Crystal  Symmetry  System  Method  Result  expt.
C6H12Se2  P-1  -  r2SCAN+D3(BJ)  calculated Eg (direct) 2.093 eV  -
ordered Zr0.75Ti0.25S2  R-3m  at 4 GPa  HSE06+D3  calculated Eg (direct) 0.771 eV  -
Li6PO5I  F-43m  +1% biaxial strain in the (001) plane  DFT-HSE06  calculated Eg (direct) 6.904 eV; energy difference ΔE with respect to the unstrained lattice 0.671 meV atom⁻¹; average in-plane stress (tensile positive) 1.210 GPa  -
CuNCO  Cmcm  -  DD-r2SCANH+SOC  calculated Eg (direct) 3.956 eV  -
BaLaNS  Pca2_1  -  DFT-HSE06  calculated Eg (direct) 2.222 eV  -
Ag2PbSiO4  I-4  at 8 GPa  DFT-HSE06  calculated Eg (direct) 2.601 eV  -
Hf2Sn3S4Se6  P3m1  -1.5% biaxial strain in the (0001) plane  HSE06+D3(BJ)  calculated Eg (direct) 1.668 eV  -
ZrS2  P6_3mc  +0.5% biaxial strain in the (0001) plane  DFT (LDA)  calculated Eg (direct) 1.536 eV  -
ordered Cd0.5Hg0.5Se  R3m  -  DFT-HSE06  calculated Eg (direct) 0.513 eV  -
Cd2SiGeP3As  P1  -  DFT-HSE06  calculated Eg (direct) 1.909 eV  -
Al3AsS3  Cm  -  evGW0@r2SCAN  calculated Eg (direct) 2.910 eV; median optical transition energy 7.525 eV  -
CaOF  C2/m  +1.2% biaxial strain in the (001) plane  r2SCAN+rVV10  calculated Eg (direct) 4.607 eV  -
C13H10N4Te5  C2  +0.75% biaxial strain in the (010) plane  HSE06+D3  calculated Eg (direct) 2.084 eV  -
BaMoS4  I4_1/a  +2.4% biaxial strain in the (001) plane  DFT-r2SCAN  calculated Eg (direct) 1.406 eV  -
C10H4Cl2N4S4  P2_1/c  -  HSE06+D3(BJ)  calculated Eg (direct) 1.615 eV  -
ordered Sr0.8Ba0.2S  I4/mmm  -  DFT-r2SCAN  calculated Eg (direct) 2.772 eV  -
Ba2AlGaSn2H2  P3m1  +0.75% uniaxial strain along [0001]  PBEsol+D3(BJ)  calculated Eg (direct) 0.430 eV  -
Lu2CCl2  R-3m  -  PBEsol+D3(BJ)  calculated Eg (direct) 0.966 eV  -
BeCd3Te4  I-42m  -  DFT-PBEsol  calculated Eg (direct) 1.196 eV  -
Ra2SH2  I4/mmm  -  DFT-HSE06  calculated Eg (direct) 3.279 eV  -
CsCuSe  P63/mmc  on the lattice of TlCuSe  r2SCANh  calculated Eg (direct) 2.129 eV  -
SbAlI6  C2/m  -  GW (G0W0@r2SCAN)  calculated Eg (direct) 3.698 eV  -
SrCu2O2  I4_1/amd  +1% biaxial strain in the (110) plane  GLLB-SC  calculated Eg (direct) 3.296 eV  unstrained SrCu2O2 (tetragonal, I41/amd): band gap = 3.3 eV (direct)
monoclinic Cu2SiS3  -  at 2.5 GPa  DFT-r2SCAN  calculated Eg (direct) 1.770 eV  Cu2SiS3 (Cc) at ambient pressure: band gap = 2.56 eV (powder)